First-principles data

[r²SCAN] NaNbO3 [Pcca]: theoretical E_g (direct) = 4.01 eV; vs lab value: NaNbO3 (Pbcm): smallest direct gap = 4.45 eV (295 K, spectroscopic ellipsometry)
[r²SCAN] ThPa2C2O3 [No. 160]: density ρ = 10.64 g/cm3, E_coh = 7.73 eV per atom
[r2SCAN+U] YCuO3 [P63cm]: theoretical band gap E_g = 0.00 eV
[r²SCAN] TaWC [No. 129] (remark: with spin-orbit coupling): formation energy ΔE_cp relative to the most competing phases = 54 meV per atom